| Compound | Space group | System | Theory | Remark | Result | measured |
|---|---|---|---|---|---|---|
| VHI | P6$_3$/mmc, #194 | - | hybrid DFT (HSE06) | - | maximum atom-resolved spin moment 2.641 Bohr magnetons | - |
| VTa$_3$O$_{10}$ | Pm, #6 | 6 GPa | DFT (LDA) | - | unit cell dimension a 6.373 Å; length of lattice vector b 3.649 Å; cell parameter along the c axis 7.460 Å; theoretical density 7.305 g/cm³; mean nearest-neighbour distance 1.853 Å; min. Ta–1NN distance 1.833 Å | - |
| Sr2MgGe2O7 | P-421m | +1% uniaxial strain along [001] | DFT (r2SCAN) | - | mean lateral strain ε$_{lat}$ -0.249 % | - |
| Sr2PbGeO6 | P4/mmm | - | MACE-MPA-0 (machine-learned potential) | without LO-TO splitting | top zone-centre optical mode 742 cm-1 | - |
| Ba2TiMnO6 | Fm-3m | - | PBEsol+U | not the ground state | atomic volume 12 A^3/atom | - |
| Ti$_3$SeS$_2$ | Cm, #8 | uniaxial strain ε = +1.6% along [100] | DFT (PBEsol) | - | ΔE vs. the undeformed cell 3.473 meV atom⁻¹; applied uniaxial stress (σ > 0 for tension) 4.589 GPa | - |
| half-Heusler BiNiLu | - | at the lattice parameters of MgNiBi | PW91 | - | net spin moment 0.0 μB/atom | - |
| MoWS$_2$Se$_2$ | P3m1, #156 | ε$_{biax}$ = +1% in the (0001) plane | optB88-vdW | - | direction-averaged hole mass m$_h$ (harmonic mean) 0.711 m₀ | - |
| LaMnO$_3$ (lanthanum manganese oxide) | Pnma, #62 | +1.6% (001) biaxial strain, out-of-plane dimension fixed | DFT (r2SCAN) | - | mean nearest-neighbour distance 2.093 Å; min. La–1NN distance 2.431 Å; d$_{max}$ from La to its first coordination shell 2.814 Å | - |
| ordered Mg$_{0.5}$Zn$_{0.5}$Se | R$\bar{3}$m, #166 | 1.5 GPa | DFT (PBE) | - | lowest ω$_{opt}$(Γ) (< 0 if imaginary) 51.61 cm-1 | - |
| Ga6PN5 | P31m | - | DFT (PBEsol) | - | atomic volume 13 A^3/atom | - |
| Sc2MgO4 | R3m | - | SevenNet-l3i5 (machine-learned potential) | - | lowest ω$_{opt}$(Γ) (< 0 if imaginary) 98.81 cm-1 | - |
| GeAsSe | - | sheet, +2% biaxial strain in its plane | PET-MAD-S 1.6+D3(BJ) (machine-learned potential) | - | lowest ω$_{opt}$(Γ) (< 0 if imaginary) 34.42 cm-1 | - |
| Zr2CN | R-3m | -0.5% biaxial strain in the (0001) plane | LAK | - | calculated E$_{gap}$ 0.0 eV | - |
| GaIn$_7$TeSe$_7$ | P3m1, #156 | [11$\bar{2}$0]–[1$\bar{1}$00] shear strain: +1.5% | rev-vdW-DF2 | - | ΔE vs. the undeformed cell 0.434 meV atom⁻¹; shear component of the stress tensor 0.307 GPa | - |
| Pd3NiGe4 | Pm | - | PET-OMat-S (machine-learned potential) | - | modulus of rigidity (Hill average) 43.20 GPa; VRH-averaged elastic modulus E 115.9 GPa | - |
| AlCu$_2$Co | R$\bar{3}$m, #166 | - | EAM (force field) | without LO-TO splitting | top zone-centre optical mode 284 cm-1 | - |
| rock-salt YTe | Fm-3m | - | PET-OMAD-S (machine-learned potential) | - | atomic volume 28 A^3/atom | volume = 28.57 Å³/atom (diffraction) |
| NaBiS2 | R-3m | at 1.5 GPa | GW (G0W0@PBE) | - | calculated E$_g$^dir 2.248 eV | NaBiS2 (alloy, Fm-3m): band gap = 1.4 eV (nanostructure, optical absorption) |
| GeSi$_2$O$_6$ | C2, #5 | - | DFT (PBEsol) | - | theoretical density 3.174 g/cm³; mean nearest-neighbour distance 1.649 Å; unit cell dimension a 8.655 Å; length of lattice vector b 4.923 Å; cell parameter along the c axis 5.522 Å; lattice parameter β (conventional cell) 90.66 degrees | - |
| Al2NP | R3m | +1.5% biaxial strain in the (0001) plane | WC | - | calculated E$_{gap}$ 0.0 eV | - |
| VZnLiS$_4$ | I$\bar{4}$, #82 | 0.5 GPa | MACE-MPA-0+D3(BJ) (machine-learned potential) | - | bulk modulus 33 GPa | - |
| MoC | P63/mmc | - | DFT (LDA) | - | mean density of states in a window of roughly ±0.2 eV centred on E$_F$ 0.386 states/eV per atom; average electron speed at the Fermi level 3.719 10⁵ m/s | - |
| TaZrSi$_2$ | R$\bar{3}$m, #166 | - | DFT (PBE) | - | ρλ perpendicular to the c-axis 12.87 10⁻¹⁶ Ω m²; c-axis resistivity–mean free path product 13.07 10⁻¹⁶ Ω m² | - |
| SnTe (tin monotelluride) | R$\bar{3}$m, #166 | - | DFT (LDA) | - | calculated E$_{gap}$ 0.0 eV | SnTe (Fm-3m): band gap = 0.3 eV (0 K) |
| Sc$_2$Ge$_2$S$_5$ | P$\bar{3}$m1, #164 | - | GW (G0W0@PBE) | - | calculated E$_g$^dir 1.256 eV | - |
| AgGaOS | Pmm2 | -2.4% biaxial strain in the (010) plane | PET-MAD-S 1.6 (machine-learned potential) | - | atomic volume 17 A^3/atom | - |
| InSe (indium(II) selenide) | - | ultrathin sheet | hybrid DFT (HSE06) | - | ionization potential 6.5 eV | - |
| HgZnS2 | P63mc | - | MACE-MPA-0+D3(BJ) (machine-learned potential) | - | lowest ω$_{opt}$(Γ) (< 0 if imaginary) 26.65 cm-1 | - |
| CuPbBaO$_3$ | Imm2, #44 | 2.5 GPa | DFT (r2SCAN) | - | calculated E$_{gap}$ 0.0 eV | - |
| YGaAlN3 | Imm2 | - | PET-MAD-S 1.6 (machine-learned potential) | without LO-TO splitting | top zone-centre optical mode 657 cm-1 | - |
| AgSe | F$\bar{4}$3m, #216 | - | MS2 | - | atomic volume 25 A^3/atom | - |